DFT results

Q: What does GGA-PBEsol give for OSeSn (space group P31, No. 144) (+0.5% (0001) biaxial strain)?
A: The volume is 25 Å³/atom.

Q: What does EAM (force field) give for MoAu7 (space group P-6m2)?
A: The elastic constant C44 is 21.51 GPa, the Poisson's ratio (Hill average) is 0.416, the longitudinal speed of sound in a polycrystal is 3.325 km/s, the transverse speed of sound in a polycrystal is 1.260 km/s and the elastic Debye temperature is 165.1 K.

Task: estimate the DFT-LDA result for Ni5Zn (space group R32, No. 155) (remark: doubtful: it includes the strain energy of another functional's geometry).
Answer: energy relative to the Cmmm structure 25.51 meV/atom

Task: estimate the GGA-PBEsol result for BaCdSr2Te4 (space group P2/m, No. 10).
Answer: volume 36 Å³/atom

Task: estimate the GGA-PBEsol result for MgSn3 (space group Pm-3m, No. 221) (using the LaSn3 cell parameters) (remark: doubtful).
Answer: density of states within about 0.2 eV of the Fermi level 0.553 states/eV per atom and mean Fermi velocity 7.645 10⁵ m/s

Task: estimate the r²SCAN result for Mg2SiS4 (space group P-3m1) (-1% uniaxial strain along [11-20]).
Answer: volume 20 Å³/atom

Task: estimate the HSE result for MgHg3SeTe3 (space group R3m).
Answer: calculated band gap 0.5 eV

Q: What does MACE-MPA-0 (machine-learned potential) give for Mn5CuGe2 (space group Amm2) (-2% uniaxial strain along [010])?
A: The volume is 12 Å³/atom.

Q: What does DFT-LDA give for Se2SnTe2Zr (space group Cm, No. 8)?
A: The density of states within about 0.2 eV of the Fermi level is 0.283 states/eV per atom.

Q: What does PBEsol+SOC give for Cs2I6U (space group Fm-3m, No. 225) (remark: doubtful)?
A: The density of states within about 0.2 eV of the Fermi level is 0.737 states/eV per atom.

Q: What does r²SCAN+D3(BJ) give for C10H10Br6IN2P (space group C2/m, No. 12) (under 2 GPa)?
A: The calculated band gap is 0.5 eV.

Q: What does SevenNet-l3i5 (machine-learned potential) give for Al4CuNb5 (space group P4/mmm, No. 123)?
A: The volume is 16 Å³/atom.

Q: What does r²SCAN give for Ca2In4O9Sr (space group R32, No. 155) (remark: doubtful)?
A: The hole mass (harmonic mean over directions) is 1.903 m_e.

Q: What does HSE give for As2In2ORb2 (space group C2/m, No. 12)?
A: The calculated band gap is 1.6 eV.

Task: estimate the TM result for delafossite-type CuN2Nb.
Answer: volume 12 Å³/atom

Q: What does r²SCAN give for Cu3AsS4 (space group I-42m)?
A: The lattice constant a is 5.258 Å, the lattice constant c is 10.47 Å, the density is 4.516 g/cm³, the mean distance to the nearest neighbour is 2.265 Å, the shortest distance from S to its first shell of neighbours is 2.256 Å and the longest distance from S to its first shell of neighbours is 2.299 Å.
In the lab, it shows a = 5.289 Å and a density of 4.4 g/cm³ (luzonite, specific gravity of mineral).

Task: estimate the PET-OMat-S (machine-learned potential) result for TiPSe (space group Immm).
Answer: lowest optical phonon at the zone centre (negative if imaginary) 129.8 cm⁻¹

Q: What does PBEsol+DMFT give for CoNiPtSi3 (space group Pmm2, No. 25) (under uniaxial strain of -3.6% in the [100] direction)?
A: The largest lasting moment of a d shell in the paramagnet is 0.100 μB, the largest instantaneous moment of a d shell is 1.315 μB and the mass enhancement of the quasiparticles is 1.129.

Q: What does GGA-PBEsol give for ordered Hg0.25Zn0.75S (space group P3m1, No. 156) (-2% (0001) biaxial strain)?
A: The lowest optical phonon at the zone centre (negative if imaginary) is 28.64 cm⁻¹.

Task: estimate the SevenNet-0 (machine-learned potential) result for HfZrIr2Co2In2 (space group P-4m2).
Answer: shear modulus (Hill average) 24.94 GPa, Young's modulus (Hill average) 71.40 GPa, elastic constant C11 227.8 GPa, elastic constant C12 127.5 GPa, elastic constant C13 167.6 GPa and elastic constant C33 184.2 GPa

Q: What does r²SCAN give for NaNdO2 (space group R-3m, No. 166) (under 6 GPa) (remark: doubtful: the cells may be in different spin or electronic states, so their differences needn't come from the stated change)?
A: The largest spin moment on one atom is 2.697 μB.

Q: What does MACE-MPA-0 (machine-learned potential) give for K2CdGe (space group Cmcm) (at 1 GPa)?
A: The volume is 32 Å³/atom.

Task: estimate the DFT-LDA result for copper(II) niobate (space group C2/m, No. 12) (remark: not the ground state).
Answer: largest spin moment on one atom 0.587 μB

Q: What does r²SCAN give for Ag2SiS3 (space group P21/c) (+1% biaxial strain in the (001) plane)?
A: The calculated band gap is 1.8 eV.

Q: What does GGA-PBEsol give for LaMnO6Sb (space group P312, No. 149) (under biaxial strain of +2% in the (0001) plane, other dimensions fixed)?
A: The largest spin moment on one atom is 2.721 μB, the magnetocrystalline anisotropy (positive for an easy axis) is 0.005 meV/atom, the magnetocrystalline anisotropy per volume (positive for an easy axis) is 0.064 MJ/m³, the orbital moment of the most magnetic element is -0.024 μB, the energy relative to the unstrained cell is 11.61 meV/atom and the mean in-plane stress, positive in tension is 7.223 GPa.

Q: What does r²SCAN give for SrZrO3 (space group Cmcm)?
A: The volume is 14 Å³/atom.
In experiments on SrZrO3 (Pnma), the volume is 13.79 Å³/atom (diffraction).

Q: What does HSEsol give for Co3Ta (space group I4/mmm, No. 139) (using the TaIr3 cell parameters) (remark: doubtful: the cell isn't fully relaxed)?
A: The net moment is 0.9 μB/atom.

Task: estimate the WC result for Ca2Mg5Si3 (space group P4mm, No. 99) (using the Sr2Mg5Si3 cell parameters).
Answer: density of states within about 0.2 eV of the Fermi level 0.285 states/eV per atom

Task: estimate the GGA-PBEsol result for Pt6SnTa (space group P4/mmm, No. 123).
Answer: bulk modulus 246 GPa

Task: estimate the r²SCAN result for Al4TaZr (space group F-43m, No. 216) (using the HfZrAl4 cell parameters).
Answer: density of states within about 0.2 eV of the Fermi level 0.444 states/eV per atom

Task: estimate the GGA-PBEsol result for ferroelectric lithium metatantalate (space group R3c, No. 161) (remark: doubtful).
Answer: lattice constant c 13.78 Å
In the lab, it shows a = 5.152, c = 13.778 Å (stoichiometric composition).

Q: What does rSCAN give for Bi4Cd3Cu4Ge (space group P-43m, No. 215)?
A: The calculated band gap is 0.0 eV.